Simulation summary

[DFT-r2SCAN] Hf3ScP2 (P-4m2): energy of formation = -0.9 eV per atom
[DFT-r2SCAN] CrMoRu6 (No. 187): density of states within about 0.2 eV of the Fermi level = 1.037 states/eV per atom
[DFT-PBEsol] Sc4PAsBi2 (No. 10), -3% equibiaxial strain in (010), other strain components zero: density of states within about 0.2 eV of the Fermi level = 0.324 states/eV per atom, energy relative to the unstrained cell = 25.34 meV/atom, mean in-plane stress, positive in tension = -6.434 GPa
[DFT-PBEsol] Cu12Sn3Sb (Fmm2): energy of formation = 0.0 eV per atom
[EAM (force field)] Ta5Mo (No. 65): shear modulus (Hill average) = 73.86 GPa, Young's modulus (Hill average) = 197.6 GPa, Poisson's ratio (Hill average) = 0.337, longitudinal speed of sound in a polycrystal = 4.366 km/s, transverse speed of sound in a polycrystal = 2.164 km/s, elastic Debye temperature = 278.2 K
[OFR2] CoCu7 (No. 187): net moment = 0.2 μB per atom
[DFT-PBEsol] Sn10SSeTe8 (No. 12), lattice parameters set to Pb10SSeTe8 values: mean distance to the nearest neighbour = 3.081 Å, mean distance from the Sn site to its 6 nearest neighbours = 3.178 Å
[PET-OMat-S (machine-learned potential)] BaPdAgBiSb (No. 28), at 6 GPa: volume = 25 Å³ per atom
[DFT-PBEsol] Sc4Ag2CuAl (No. 166): density of states within about 0.2 eV of the Fermi level = 0.861 states/eV per atom, shear modulus (Hill average) = 35.74 GPa, Young's modulus (Hill average) = 94.79 GPa, elastic constant C11 = 148.8 GPa, elastic constant C12 = 72.88 GPa, elastic constant C13 = 51.05 GPa
[SCAN+rVV10] GaYN2 (No. 164): volume = 14 Å³ per atom
[rVV10] C28H20N2O2S2 (No. 14), at 2 GPa: volume = 9 Å³ per atom [observed: C28H20N2O2S2 (P21/c) at ambient pressure: volume 10.08 Å³/atom (123 K, diffraction)]
[HSE06+D3(BJ)] C28H30O2S2 (No. 2), at 3 GPa (remark: doubtful: the cell isn't fully relaxed): lowest optical phonon at the zone centre (negative if imaginary) = 49.45 cm⁻¹